First-principles data

- Ag2AlGaTe4 [I-4]: DFT (PBE) (remark: doubtful) ε(0) 13.4
- (100)-oriented eta2-AlCu surface [C2/m], thickness t = 15.9 Å: WC DOS within ~0.2 eV of EF 0.264 states/eV per atom
- TiVC2 [P4/mmm]: DFT (PBEsol) DOS within ~0.2 eV of EF 0.411 states/eV per atom, Fermi-surface average of vF 4.461 10⁵ m/s
- Ru4Cu3Al3 [C2/m], (100) surface, 14.5 Å film: PET-OMat-S (machine-learned potential) γ_surf 1.38 J/m²
- ordered Sc0.6Al0.3Ga0.1N [Amm2]: PET-OMAD-S (machine-learned potential) E_form -1.57 eV atom⁻¹
- Li2Si [R-3m], As_Si, substitution level 1/8: DFT (PBEsol) DOS within ~0.4 eV of EF 0.200 states/eV per atom
- In3AlN4 [Cm]: SevenNet-l3i5 (machine-learned potential) volume 14.6 Å3/atom
- rutile SnO2: DFT (PBE) calculated width of the largest electronic gap close to EF 0.681 eV, calculated HOMO-LUMO gap 0.681 eV; vs measured: band gap = 3.6 eV (300 K, optical)
- SnO [Pmn2_1], 2D sheet, N = 3 layers: DFT-LDA CBM depth below vacuum 3.50 eV; vs measured: SnO (P4/nmm): electron affinity = 3.8 eV (printed film about 4 nm thick, UPS)
- WSSe [Cm], sheet, 2 layers: DFT-LDA IP 4.99 eV
- Na4CaCS [P-6m2], As substituting for S, 1 in 4: DFT (PBEsol) energy of substitution 2.31 eV
- SnTiSiO6 [P1]: HSE06 hybrid DFT calculated band gap 5.18 eV
- (11-20)-oriented SrPbTe2 surface [R-3m], thickness t = 7.1 Å: HSE06@PBE IP 4.40 eV
- (010)-oriented LiCoF4 surface [P2_1/c], thickness t = 9.6 Å: r2SCAN meta-GGA (remark: not the ground state) CBM depth below vacuum 7.51 eV
- Si2GeSn [P3m1], neutral H interstitial, 36-atom cell: DFT (PBE) maximum host-atom displacement Δr_max 0.478 Å
- GaAl3B2As5P [Cm]: PBE+D3(BJ)+SOC (remark: doubtful: it includes the strain energy of another functional's geometry) GaAl3B2P6–GaAl3B2As6 mixing energy (Cm endmembers as reference) 18.92 meV/atom
- stishovite (SiO2) [P4_2/mnm], (110) facet, thickness t = 14.7 Å: DFT (PBE) IP 7.82 eV; vs measured: SiO2 (amorphous): ionisation energy = 9.4 eV
- TaSe2 [P6_3/mmc], O_i^{0}, supercell size: 24 atoms: PBE+D3(BJ) DOS within ~0.4 eV of EF 0.486 states/eV per atom
- zinc-blende InP [F-43m], Cu_i^{0}, P-rich limit, 32-atom supercell: DFT-LDA energy of formation 1.94 eV
- Y3AlO6 [R3]: DFT (PBE) me* 0.58 m_0
- WMoSSe3 [Cm], sheet, 1 layer: HSE06@PBE calculated band gap 2.03 eV
- TaS2 [R-3m], 2D sheet, 1L nanosheet: PBE+D3(BJ) E_vac − EF 5.00 eV; vs measured: TaS2 (P63/mmc): work function = 5.6 eV
- (100)-oriented ordered W0.5Mo0.5Si2 surface [C2/m], thickness t = 15.6 Å: DFT (PBEsol) E_vac − EF 4.52 eV
- AgMg2GaS4 [Pmn2_1]: mBJ me* 0.32 m_0
- scheelite-type HfGeO4, In_Ge, substitution level 1/4: DFT (PBE) unit cell dimension a 4.985 Å, length of lattice vector c 10.60 Å, average bond length at the dopant site (4 nearest neighbors) 2.052 Å, change in average atomic volume 4.021 %
- (010)-oriented ordered In0.5Ga0.5N surface [Cm], thickness t = 15.1 Å: DFT (PBEsol) IP 5.55 eV
- beta-Si3N4 [P63/m], S substituting for N (site 2 of 2), 1 in 16: SevenNet-l3i5 (machine-learned potential) energy of substitution 3.62 eV
- (11-20)-oriented HfNbCN surface [R3m], thickness t = 9.6 Å: DFT (PBE) average nearest-neighbour interatomic distance 2.150 Å, film thickness t from the outermost nuclear positions 8.005 Å, minimum distance between any two atoms 2.084 Å
- (110)-oriented Ta2WRu surface [P4/mmm], thickness t = 9.0 Å: DFT (PBEsol) γ_surf 3.07 J/m²
- Na4BrCl3 [Pm-3m]: MACE-MPA-0 (machine-learned potential) arithmetic mean of the Voigt and Reuss shear moduli 13.47 GPa, Hill-averaged Young's modulus 33.23 GPa, NaCl–NaBr mixing energy (Fm-3m endmembers as reference) 7.628 meV/atom, Poisson's ratio (Voigt–Reuss–Hill average) 0.233, polycrystalline longitudinal sound velocity 4.055 km s⁻¹, polycrystalline transverse sound velocity 2.392 km s⁻¹
- SiGe7 [P3m1], neutral Si-on-Ge antisite (site 7 of 7), 32-atom cell: DFT (PBEsol) average outward displacement of the defect's nearest neighbors -0.036 Å, maximum host-atom displacement Δr_max 0.043 Å
- ordered W0.5Mo0.5SSe [Pm], 2D sheet, 1L nanosheet: HSE06@PBE (remark: doubtful) IP 6.05 eV